First-principles data

A (110)-oriented surface of Fr₂Se₃ (Cmc2₁) (film thickness 19.5 Å) was studied in HSE, where its calculated smallest direct gap equals 1.920 eV.

Within HSE, ZnCsI₃ (C2/m) is found to have a calculated smallest direct gap of 4.270 eV.

Pb₂STe (C2/m) was studied in r2SCAN+rVV10, where its calculated smallest direct gap equals 0.868 eV.

Within GW (G₀W₀@PBEsol), LiNaTe (Pnma) is found to have a calculated smallest direct gap of 3.528 eV.

HgK₂Cl₄ (C2/m) was studied in r2SCAN+D4, where its calculated smallest direct gap equals 3.324 eV.

A (110)-oriented surface of Bi₂MgBa₂ (Cmc2₁) (film thickness 4.8 Å) was studied in HSE, where its calculated smallest direct gap equals 1.394 eV.

A (001)-oriented surface of AlGa₂ScO₆ (C2/c) (film thickness 5.2 Å) was studied in BEEF-vdW, where its calculated smallest direct gap equals 2.791 eV.

A (100)-oriented surface of MgBaS₂ (Pnma) (film thickness 7.1 Å) was studied in HISS+SOC, where its calculated smallest direct gap equals 2.919 eV.

Within HISS+SOC, a (010)-oriented surface of MgTe (Pmmn) (film thickness 14.0 Å) is found to have a calculated smallest direct gap of 3.392 eV. In the lab, bulk MgTe (F-43m) shows a band gap of 3.6 eV.

A (110)-oriented surface of CdBeO₂ (I4̄2d) (film thickness 6.5 Å) was studied in optB86b-vdW, where its calculated smallest direct gap equals 2.034 eV.

Ga4AlAs4Sb (R3m) was studied in HSE, where its calculated smallest direct gap equals 0.446 eV.

Within HSE, a (010)-oriented surface of Sc₄N₂Se₃ (C2/m) (film thickness 7.3 Å) is found to have a calculated smallest direct gap of 2.416 eV.

A (010)-oriented surface of Al₄InP₂As₃ (Cm) (film thickness 6.0 Å) was studied in r²SCAN, where its calculated smallest direct gap equals 0.952 eV.

12H-CdI₂ (P3̄m1) was studied in HSE06+D3, where its calculated smallest direct gap equals 3.452 eV. When CdI2 (P63mc) is measured, the smallest direct gap is 3.8 eV (at an unstated temperature, by optical reflectivity, on a single crystal).

A (001)-oriented surface of SrSeO₄ (I4₁/a) (film thickness 12.1 Å) was studied in HSE, where its calculated smallest direct gap equals 5.775 eV.

Zn₅MgSe₄Te₂ (P31m) was studied in GLLB-SC, where its calculated smallest direct gap equals 2.282 eV.

Within LDA, a (010)-oriented surface of Pb₂CaTe₃ (Immm) (film thickness 16.0 Å) is found to have a calculated smallest direct gap of 1.237 eV.

A (112̄0)-oriented surface of ZnHg₂MgS₄ (R3m) (film thickness 10.1 Å) was studied in HSE, where its calculated smallest direct gap equals 2.297 eV.

CsRb4Br5 (Immm) was studied in GGA-PBEsol, where its calculated smallest direct gap equals 4.216 eV.

Within HSEsol, the (001) surface of CuGaOS (P21/c) (14.7 Å film) is found to have a calculated smallest direct gap of 1.835 eV.

A (010)-oriented surface of UCaBa₂O₆ (P2₁/c) (film thickness 12.2 Å) was studied in HSEsol, where its calculated smallest direct gap equals 3.458 eV.

Within HSE, a (112̄0)-oriented surface of AlGa₃PSb₃ (P3m1) (film thickness 6.3 Å) is found to have a calculated smallest direct gap of 1.016 eV.

Within HSE06+D3(BJ), a sheet of GaSF (R3m) (2 layers) is found to have a calculated smallest direct gap of 1.228 eV.

The (010) surface of GaAl4PAs4 (Cm) (4.0 Å film) was studied in HISS, where its calculated smallest direct gap equals 2.958 eV.

Within SCAN+rVV10, a sheet of Ga2TeS (P63mc) (2 layers) is found to have a calculated smallest direct gap of 0.650 eV.

A (100)-oriented surface of InPS₂Se₂ (C2) (film thickness 14.7 Å) was studied in HSE12s, where its calculated smallest direct gap equals 2.629 eV.

Within WC, K₂RbI₃ (P3̄m1) is found to have a calculated smallest direct gap of 3.888 eV.

A (110)-oriented surface of PdRb₂Cl₃I (Amm2) (film thickness 8.2 Å) was studied in sX-LDA, where its calculated smallest direct gap equals 2.302 eV.

Within HISS, a film, in (110) orientation, of MgF₂ (roughly 10 Å in thickness, outermost F sites occupied by Cl) is found to have a calculated smallest direct gap of 4.968 eV.

The (010) surface of BaAu2GeTe4 (I222) (7.9 Å film) was studied in optPBE-vdW, where its calculated smallest direct gap equals 1.264 eV.

Within r²SCAN, a (001)-oriented surface of Cd₂MgS₃ (Immm) (film thickness 11.3 Å) is found to have a calculated smallest direct gap of 0.935 eV.

Within HSE, a film, in (112̄0) orientation, of HfTe (roughly 7 Å in thickness, outermost Te sites occupied by Se) is found to have a calculated smallest direct gap of 0.478 eV.